Calculated properties

- ScBiAl2O6 [R3]: DFT-r2SCAN unit-cell parameter a 5.229 angstrom, cell parameter along the c axis 13.19 angstrom
- ordered Sn0.1Si0.4Ge0.5 [I-4m2], Al_{Si} center (site 1 of 2), on 1 of 12 sublattice sites: DFT-r2SCAN unit-cell parameter a 3.993 angstrom, cell parameter along the c axis 28.62 angstrom, average distance from the impurity site to the 4 nearest atoms 2.464 angstrom, lattice volume change on a per-atom basis 0.708 %
- InPS4 [I-4], Si substituting for In, 1 in 5: DFT-PBEsol unit-cell parameter a 5.630 angstrom, cell parameter along the c axis 8.811 angstrom, average distance from the impurity site to the 4 nearest atoms 2.155 angstrom, lattice volume change on a per-atom basis -2.322 %
- TeSe [C2]: DFT-PBEsol unit-cell parameter a 13.28 angstrom, b-axis lattice constant 4.159 angstrom, cell parameter along the c axis 7.236 angstrom, interaxial angle β in the conventional cell 123.0 °
- Lu2S3 [R-3c]: DFT-r2SCAN unit-cell parameter a 6.715 angstrom, cell parameter along the c axis 18.19 angstrom, ρ 6.255 g/cm^3, average nearest-neighbour interatomic distance 2.647 angstrom, mean nearest-neighbour (NN) distance of sulfur for a coordination number of 4 2.685 angstrom; vs experiment: a = 6.722, c = 18.16 Å (ε, Al2O3 structure), density 6.26 g/cm³ (corundum)
- anatase-type ZrO2, La_{Zr} center, on 1 of 18 sublattice sites: DFT-r2SCAN unit-cell parameter a 4.031 angstrom, cell parameter along the c axis 10.84 angstrom, average distance from the impurity site to the 6 nearest atoms 2.324 angstrom, lattice volume change on a per-atom basis 2.204 %
- BPS4 [I222]: PBE+D3(BJ) unit-cell parameter a 5.243 angstrom, b-axis lattice constant 5.480 angstrom, cell parameter along the c axis 8.791 angstrom; vs experiment: a = 5.25, b = 5.6, c = 9.04 Å (diffraction, on the paper's own axes)
- PdSe [P-3m1]: DFT-r2SCAN unit-cell parameter a 3.832 angstrom, cell parameter along the c axis 5.794 angstrom
- AgCd2AlTe4 [Amm2], Fe_{Cd} center (site 2 of 2), 25% Fe substitution: DFT-r2SCAN unit-cell parameter a 8.983 angstrom, b-axis lattice constant 8.901 angstrom, cell parameter along the c axis 12.88 angstrom, average distance from the impurity site to the 4 nearest atoms 2.676 angstrom, lattice volume change on a per-atom basis -2.537 %
- GaAs [P3m1], Fe_{Ga} center, on 1 of 18 sublattice sites: DFT-PBEsol unit-cell parameter a 4.003 angstrom, cell parameter along the c axis 6.594 angstrom, average distance from the impurity site to the 4 nearest atoms 2.372 angstrom, lattice volume change on a per-atom basis -0.541 %
- GeSi2N4 [Pm]: DFT-PBEsol unit-cell parameter a 7.736 angstrom, b-axis lattice constant 2.965 angstrom, cell parameter along the c axis 7.766 angstrom, interaxial angle β in the conventional cell 119.7 °
- Al4GeO8 [C2/m]: DFT-r2SCAN unit-cell parameter a 11.72 angstrom, b-axis lattice constant 2.913 angstrom, cell parameter along the c axis 9.144 angstrom
- CdHgSeTe [R3m]: DFT-PBE unit-cell parameter a 4.553 angstrom, cell parameter along the c axis 22.28 angstrom, ρ 6.471 g/cm^3, average nearest-neighbour interatomic distance 2.752 angstrom, minimum distance between any two atoms 2.716 angstrom
- tetragonal PbTiO3 [P4mm], Al_{Pb} center, 25% Al substitution: DFT-PBE unit-cell parameter a 3.842 angstrom, cell parameter along the c axis 4.784 angstrom, average distance from the impurity site to the 4 nearest atoms 1.809 angstrom, lattice volume change on a per-atom basis 0.283 %
- ordered In0.5Al0.5N [P3m1]: DFT-PBEsol unit-cell parameter a 3.307 angstrom, cell parameter along the c axis 5.449 angstrom
- PtPdSi2 [Pmn21], Zn substituting for Pt, 12.5% Zn: DFT-PBEsol unit-cell parameter a 3.545 angstrom, b-axis lattice constant 5.546 angstrom, cell parameter along the c axis 5.997 angstrom, average distance from the impurity site to the 10 nearest atoms 2.650 angstrom, lattice volume change on a per-atom basis 0.119 %